Simulation summary

At the DFT (PBEsol) level, NiMoHf₂ in P4/mmm (at the lattice parameters of Hf₂MoPd) shows a computed band-gap energy of 0.00 eV.

According to GW (G0W0@HSE06), wurtzite InAs in P63mc (-0.8% uniaxial strain along [0001]) has a computed band-gap energy of 0.59 eV. Measurements on InAs (wurtzite, P63mc) find a band gap of 0.48 eV (nanostructure, 10 K, polarized photocurrent spectroscopy).

At the DD-r2SCANH level, strontium peroxide in Immm shows a computed band-gap energy of 5.95 eV.

At the HSE06 hybrid DFT level, PdSrGe₃ in I4mm (P = 5 GPa) shows a computed band-gap energy of 0.00 eV. Experiment gives PdSrGe3 (BaNiSn3 type, I4mm) at ambient pressure a band gap of 0 eV (a metal, no gap).

At the HSE06 hybrid DFT level, Al₂Pt₃Sr in P6/mmm (at the lattice parameters of LaPt₃Al₂) shows a computed band-gap energy of 0.00 eV.

According to HSE06 hybrid DFT, Co3GeAl2 in P4/mmm has a computed band-gap energy of 0.00 eV.

At the HISS level, Nb₂ZrTe₆ in P3̄1m shows a computed band-gap energy of 0.00 eV.

According to DFT-LDA, Ta₂MgC in P6₃/mmc has a computed band-gap energy of 0.00 eV.

At the r2SCAN meta-GGA level, A-type Y2O3 in P-3m1 (at 8 GPa) shows a computed band-gap energy of 4.78 eV. In experiments on Y2O3 (bixbyite, Ia-3) at ambient pressure, the band gap is 5.5 eV.

At the PBE0 level, AlGa₃Sb₄ in Pm shows a computed band-gap energy of 1.40 eV.

According to HSE06 hybrid DFT, BiSc₂NaO₆ in R3 (P = 8 GPa) has a computed band-gap energy of 3.68 eV.

At the HSE06 hybrid DFT level, NbZrSr₂O₆ in Pm (at the lattice parameters of Sr₂ZrTiO₆) shows a computed band-gap energy of 0.00 eV.

At the optB88-vdW level, NiCu₂Y₆Mg₃ in Cmmm (+1% (010) biaxial strain, out-of-plane dimension fixed) shows a computed band-gap energy of 0.00 eV.

According to GW (G0W0@r2SCAN), SbSe₂S₃F in P1 has a computed band-gap energy of 1.49 eV.

According to DFT (PBEsol), V₂SiSb₃ in P4̄m2 (at the lattice parameters of Ti₂SiSb₃) has a computed band-gap energy of 0.00 eV.

According to HSE06 hybrid DFT, Al₃Ba₂Si in P6̄m2 has a computed band-gap energy of 0.00 eV.

According to r2SCAN+D3(BJ), H3BOF4 in P-1 (at 3 GPa) has a computed band-gap energy of 9.16 eV.

At the TASK level, Ruddlesden-Popper strontium orthotitanate in I4/mmm (under +1.2% shear between [110] and [001]) shows a computed band-gap energy of 2.86 eV. Measurements on unstrained Sr2TiO4 (I4/mmm) find a band gap of 3.52 eV (powder, 295 K, diffuse reflectance).

According to HSE06 hybrid DFT, CuCoRuTa in F4̄3m has a computed band-gap energy of 0.00 eV.

According to rVV10, MoTiSSe₃ in P3m1 has a computed band-gap energy of 0.00 eV.

At the r2SCAN+D3(BJ)-ATM level, MgZn5GeO8 in Immm shows a computed band-gap energy of 2.27 eV.

At the DD-r2SCANH+SOC level, Ga₂BAlN₃As in Pm shows a computed band-gap energy of 1.35 eV.

At the PBE0 level, MoCl₆ in P3̄1m (P = 0.5 GPa) shows a computed band-gap energy of 2.62 eV.

According to HSE12, Zr2TeSe in Imma has a computed band-gap energy of 0.00 eV.